Simulation summary

Compound, Space group, Case, experiment, Theory, Remark, Cell volume per atom [Å³/atom]
tetrataenite (FeNi), -, (001) in-plane biaxial strain of -1.5%, unstrained FeNi (P4/mmm): volume 11.49 Å³/atom (diffraction), EAM (force field), -, 11.2
Ga3Al3Sb4As2, Pmm2, -, -, r2SCAN, -, 27.0
GaNa2BC2, "P-6m2, hexagonal", -, -, PBEsol, doubtful, 12.4
CdZnO2, R3m, -0.5% biaxial strain in the (0001) plane, -, PBEsol, -, 13.7